DFT results

Crystal & Symmetry & Case & experiment & Method & Remark & Result \\
\hline
Hf$_{2}$PtSe$_{3}$Te$_{3}$ & - & substitutional Br impurity at the Se site ($\mathrm{Br_{Se}}$) (site 2 of 3) in a sheet, 1/9 substitution & - & hybrid DFT (HSE06) & - & computed largest spacing between adjacent energy levels near the Fermi level 0.840 eV; computed energy gap between occupied and unoccupied states 0.000 eV \\
antiperovskite Ca3SnO & Pm-3m & Se substituting for O, 1 in 7 & - & hybrid DFT (HSE06) & - & computed largest spacing between adjacent energy levels near the Fermi level 0.355 eV; computed energy gap between occupied and unoccupied states 0.355 eV \\
rutile germanium dioxide & - & substitutional Pb impurity at the Ge site ($\mathrm{Pb_{Ge}}$), Pb doping level: 6.25% & undoped GeO2 (rutile, P42/mnm): band gap = 4.68 eV (10 K, optical absorption) & hybrid DFT (HSE06) & - & computed largest spacing between adjacent energy levels near the Fermi level 3.390 eV; computed energy gap between occupied and unoccupied states 3.390 eV \\
monoclinic ordered Hf$_{0.5}$Zr$_{0.5}$SnS$_{4}$ & P2/m, monoclinic & - & - & MS2 & - & computed largest spacing between adjacent energy levels near the Fermi level 0.315 eV; computed energy gap between occupied and unoccupied states 0.315 eV \\
tetragonal ordered Cs$_{0.5}$Rb$_{0.5}$NaSe & P4mm, tetragonal & - & - & r2SCAN0 & - & computed largest spacing between adjacent energy levels near the Fermi level 3.864 eV; computed energy gap between occupied and unoccupied states 3.864 eV \\
monoclinic AsNbO$_{4}$ & P2$_{1}$, monoclinic & neutral As vacancy ($\mathrm{V_{As}}$), 24-atom simulation cell & - & hybrid DFT (HSE06) & - & computed largest spacing between adjacent energy levels near the Fermi level 1.991 eV; computed energy gap between occupied and unoccupied states 1.907 eV; total spin magnetic moment of the cell 1 μB; highest spin moment of any atom 0.174 μB \\
K2ScBiTe4 & P2/m & Sn substituting for Bi, 1 in 4 & - & DFT-LDA & - & computed largest spacing between adjacent energy levels near the Fermi level 0.967 eV; computed energy gap between occupied and unoccupied states 0.000 eV \\
tetragonal BaMg$_{2}$Sb$_{2}$ & I4/mmm, tetragonal & neutral Ba vacancy ($\mathrm{V_{Ba}}$), 45-atom simulation cell & - & TASK & - & computed largest spacing between adjacent energy levels near the Fermi level 1.312 eV; computed energy gap between occupied and unoccupied states 0.000 eV \\
triclinic LiC$_{2}$HO$_{2}$ & P$\bar{1}$, triclinic & substitutional As impurity at the O site ($\mathrm{As_{O}}$) (site 2 of 2), 1/16 substitution & - & r2SCAN+D3(BJ) & doubtful: the cell isn't fully relaxed & computed largest spacing between adjacent energy levels near the Fermi level 1.367 eV; computed energy gap between occupied and unoccupied states 1.367 eV \\
monoclinic ordered In$_{0.5}$Al$_{0.5}$P$_{0.75}$As$_{0.25}$ & Cm, monoclinic & neutral Al vacancy ($\mathrm{V_{Al}}$) (next to 4 P), 32-atom simulation cell & - & PBEsol+D3 & - & computed largest spacing between adjacent energy levels near the Fermi level 1.163 eV; computed energy gap between occupied and unoccupied states 0.000 eV \\
BaZrO3 & I4/mcm & Hf substituting for Zr, 1 in 8 & undoped BaZrO3 (cubic perovskite, Pm-3m): band gap = 4.74 eV (UV-visible transmittance) & GW (G0W0@r2SCAN) & - & computed largest spacing between adjacent energy levels near the Fermi level 4.809 eV; computed energy gap between occupied and unoccupied states 4.809 eV \\
monoclinic Ca$_{2}$WO$_{5}$ & C2, monoclinic & substitutional Cd impurity at the Ca site ($\mathrm{Cd_{Ca}}$), 1/8 substitution & - & hybrid DFT (HSE06) & - & computed largest spacing between adjacent energy levels near the Fermi level 5.019 eV; computed energy gap between occupied and unoccupied states 5.019 eV \\
monoclinic K$_{3}$SiTe$_{3}$ & C2/m, monoclinic & neutral Te vacancy ($\mathrm{V_{Te}}$) (7-fold site), 28-atom simulation cell & - & DD-RSH-CAM & - & computed largest spacing between adjacent energy levels near the Fermi level 2.856 eV; computed energy gap between occupied and unoccupied states 2.856 eV \\
monoclinic Rb$_{2}$KTlI$_{4}$ & P2/m, monoclinic & - & - & DD-RSH-CAM & - & computed largest spacing between adjacent energy levels near the Fermi level 5.505 eV; computed energy gap between occupied and unoccupied states 5.505 eV \\
cubic double perovskite strontium aluminum niobate & - & - & - & DFT-LDA & - & computed largest spacing between adjacent energy levels near the Fermi level 3.038 eV; computed energy gap between occupied and unoccupied states 3.038 eV \\
Ba2CuTeO6 & I4/mmm & Se substituting for Te, 1 in 4 & - & r2SCANh & - & computed largest spacing between adjacent energy levels near the Fermi level 1.313 eV; computed energy gap between occupied and unoccupied states 1.313 eV; total spin magnetic moment of the cell 4 μB; highest spin moment of any atom 0.759 μB \\
scheelite-type strontium molybdate & - & substitutional Co impurity at the Mo site ($\mathrm{Co_{Mo}}$), Co doping level: 25% & - & mBEEF & - & computed largest spacing between adjacent energy levels near the Fermi level 1.554 eV; computed energy gap between occupied and unoccupied states 0.308 eV \\
tetragonal germanium disulfide (GeS$_{2}$) & I$\bar{4}$2d, tetragonal & - & GeS2 (phase not stated): band gap = 3.4 eV & HSE12s & - & computed largest spacing between adjacent energy levels near the Fermi level 3.796 eV; computed energy gap between occupied and unoccupied states 3.796 eV \\
cubic strontium titanate & - & substitutional Ba impurity at the Sr site ($\mathrm{Ba_{Sr}}$), 1/8 substitution & undoped SrTiO3 (Pm-3m): band gap = 3.2 eV (bulk) & hybrid DFT (HSE06) & - & computed largest spacing between adjacent energy levels near the Fermi level 3.281 eV; computed energy gap between occupied and unoccupied states 3.281 eV \\
monoclinic ordered Hf$_{0.5}$Ti$_{0.5}$GeO$_{4}$ & Pm, monoclinic & substitutional N impurity at the O site ($\mathrm{N_{O}}$) (site 7 of 8), 1/32 substitution & - & hybrid DFT (HSE06) & - & computed largest spacing between adjacent energy levels near the Fermi level 3.406 eV; computed energy gap between occupied and unoccupied states 3.406 eV; total spin magnetic moment of the cell 1 μB; highest spin moment of any atom 0.731 μB \\
orthorhombic ordered In$_{0.875}$Al$_{0.125}$Sb & Amm2, orthorhombic & neutral In vacancy ($\mathrm{V_{In}}$) (site 2 of 4), 32-atom simulation cell & - & hybrid DFT (HSE06) & - & computed largest spacing between adjacent energy levels near the Fermi level 0.369 eV; computed energy gap between occupied and unoccupied states 0.000 eV \\
orthorhombic AgCNS & Pnnm, orthorhombic & substitutional Se impurity at the S site ($\mathrm{Se_{S}}$), 1/16 substitution & AgCNS (C2/c): band gap = 3.4 eV (powder, nanostructure, diffuse reflectance) & DD-PBE0 & - & computed largest spacing between adjacent energy levels near the Fermi level 4.471 eV; computed energy gap between occupied and unoccupied states 4.471 eV \\
tetragonal ordered Mg$_{0.25}$Cd$_{0.5}$Zn$_{0.25}$Se & P$\bar{4}$2m, tetragonal & - & - & DD-r2SCANH & - & computed largest spacing between adjacent energy levels near the Fermi level 2.600 eV; computed energy gap between occupied and unoccupied states 2.600 eV \\
triclinic MgBi$_{2}$F$_{12}$ & P$\bar{1}$, triclinic & substitutional Cl impurity at the F site ($\mathrm{Cl_{F}}$) (site 4 of 6), 1/24 substitution & - & HSE06+D3(BJ) & - & computed largest spacing between adjacent energy levels near the Fermi level 5.463 eV; computed energy gap between occupied and unoccupied states 3.168 eV \\
triclinic SrAg$_{2}$SiSSe$_{3}$ & P1, triclinic & neutral Se vacancy ($\mathrm{V_{Se}}$) (site 1 of 3), 32-atom simulation cell & - & hybrid DFT (HSE06) & - & computed largest spacing between adjacent energy levels near the Fermi level 1.908 eV; computed energy gap between occupied and unoccupied states 1.908 eV \\
GaAl7Sb8 & Cm & neutral O interstitial, 32-atom cell & - & DFT-LDA & - & computed largest spacing between adjacent energy levels near the Fermi level 0.669 eV; computed energy gap between occupied and unoccupied states 0.000 eV \\
monoclinic K$_{2}$CaHfSe$_{4}$ & P2/m, monoclinic & - & - & DFT-LDA & - & computed largest spacing between adjacent energy levels near the Fermi level 0.806 eV; computed energy gap between occupied and unoccupied states 0.806 eV \\
monoclinic strontium dialuminate (SrAl$_{4}$O$_{7}$) & C2/c, monoclinic & - & SrAl4O7 (C2/c): optical gap = 5.11 eV (powder, doped with 15% Dy3+, combustion synthesis, UV absorption) & hybrid DFT (HSE06) & - & computed largest spacing between adjacent energy levels near the Fermi level 5.545 eV; computed energy gap between occupied and unoccupied states 5.545 eV \\
β-vanadium pentoxide & P2$_{1}$/m, monoclinic & substitutional Pb impurity at the vanadium site ($\mathrm{Pb_{V}}$) (4-fold site), 1/8 substitution & undoped V2O5 (orthorhombic, Pmmn): optical gap = 2.2 eV (single crystal, optical absorption edge) & HISS & - & computed largest spacing between adjacent energy levels near the Fermi level 3.392 eV; computed energy gap between occupied and unoccupied states 3.392 eV; total spin magnetic moment of the cell 1 μB; highest spin moment of any atom 0.816 μB \\
rhombohedral Ca$_{4}$MgSe$_{5}$ & R$\bar{3}$m, rhombohedral & neutral Mg antisite on the Ca site ($\mathrm{Mg_{Ca}}$) (site 2 of 2), 30-atom simulation cell & - & DD-r2SCANH & - & computed largest spacing between adjacent energy levels near the Fermi level 3.594 eV; computed energy gap between occupied and unoccupied states 3.594 eV \\
SnPtS2Se2 & C2 & - & - & hybrid DFT (HSE06) & - & computed largest spacing between adjacent energy levels near the Fermi level 0.714 eV; computed energy gap between occupied and unoccupied states 0.714 eV \\
tetragonal ordered CsCaP$_{0.5}$As$_{0.5}$ & P4mm, tetragonal & substitutional Bi impurity at the P site ($\mathrm{Bi_{P}}$), Bi doping level: 25% & - & TPSS & - & computed largest spacing between adjacent energy levels near the Fermi level 1.649 eV; computed energy gap between occupied and unoccupied states 1.649 eV \\